GeAs, Al_Ge (site 3 of 3) in a sheet, 16.7% Al-doped by rev-vdW-DF2 -> vacuum work function 5.35 eV
(001)-oriented monoclinic CrMnAlSb surface (P21), 5.0 Å thin film by DFT (PBE) -> vacuum work function 4.15 eV
(10-10)-oriented hexagonal Hf2S surface (P63/mmc), 11.7 Å thin film by PET-OMat-S (machine-learned potential) -> specific surface energy 1.86 J/m²
hexagonal TaSSe (P63mc), atomically thin sheet, 4-layer stack by vdW-DF-C09 -> cleavage energy E_cl 0.55 J/m²
BaSrTa2O6 (P4/mmm) by DFT (r2SCAN) -> lattice parameter along the a axis 4.062 Å, c 8.120 Å
(110)-oriented tetragonal Zr2CO surface (P4/mmm), 4.6 Å thin film by DFT (PBE) (remark: doubtful: it includes the strain energy of another functional's geometry) -> specific surface energy 1.29 J/m²
(10-10)-oriented InN surface, 12.4 Å thin film by WC -> theoretical energy band gap 0.21 eV; vs measured: bulk InN (P63mc): band gap 0.7 eV (photoluminescence)
cristobalite-like GeSe2 (I-42d) by DFT (PBEsol) -> theoretical energy band gap 1.30 eV; vs measured: GeSe2 (amorphous): optical gap 2.24 eV (298 K, approximate)
CdI2, sheet by DFT (PBE) -> CBM depth below vacuum 3.94 eV
(11-20)-oriented hexagonal RuIr surface (P-6m2), 9.5 Å thin film by PW91 -> density of states within about 0.2 eV of the Fermi energy 1.379 states/eV per atom
monoclinic CoPdGe2 (P21) by DFT (PBE) (remark: doubtful: it includes the strain energy of another functional's geometry) -> ΔH_f -0.11 eV atom⁻¹
monoclinic Al4AsPSb2 (Pm), Sn_Sb (site 2 of 2), site fraction 1/8 by LAK (remark: doubtful: the moment doesn't fit the electron count, so bands are partly filled on this k-mesh) -> net spin magnetisation per cell 0.555 Bohr magnetons, largest atomic spin magnetic moment 0.148 Bohr magnetons
orthorhombic Ta10Ge3Si3 (Fmm2) by DFT (PBE) -> lattice parameter along the a axis 9.353 Å, cell length b 12.05 Å, c 9.352 Å
K3P (P63/mmc), (0001) surface, 15.2 Å film by hybrid DFT (HSE06) -> CBM depth below vacuum 1.66 eV
(010)-oriented monoclinic Ti2SiGe surface (C2/m), 7.3 Å thin film by PW91 -> vacuum work function 4.02 eV
K3NaCr2O8 (P-3m1), neutral O vacancy (site 2 of 2), 28-atom cell by DFT (PBE) -> average outward displacement of the defect's nearest neighbors 0.124 Å, maximum host-atom displacement 0.132 Å
(010)-oriented monoclinic InGaAs2 surface (Cm), 4.1 Å thin film by DFT (PBEsol) -> CBM depth below vacuum 3.65 eV
monoclinic PbSO3 (P21/m) by r²SCAN+rVV10 (remark: doubtful: it includes the strain energy of another functional's geometry) -> ΔH_f -1.47 eV atom⁻¹; vs measured: PbSO3 (phase not stated): formation enthalpy -669.9 kJ/mol (298 K)
ReSTe (F-43m), (001) surface, 15.2 Å film by RPBE -> vacuum work function 4.62 eV
β-PbO2, F_O, site fraction 1/16 by DFT (PBE) -> theoretical E_gap (HOMO-LUMO) 0.000 eV
(100)-oriented orthorhombic Si2CGe surface (Pmn21), 6.9 Å thin film by DFT (PBE) -> valence band maximum below the vacuum level 4.81 eV
(110)-oriented tetragonal WGe2 surface (I4/mmm), 11.7 Å thin film by DFT (PBE) -> density of states within about 0.2 eV of the Fermi energy 0.610 states/eV per atom
Ga2AlAs3 (Imm2), (010) surface, 12.1 Å film by DFT (r2SCAN) -> specific surface energy 0.70 J/m²
trigonal TaNb2CN2 (P3m1) by DFT (r2SCAN) -> lattice parameter along the a axis 2.983 Å, c 8.601 Å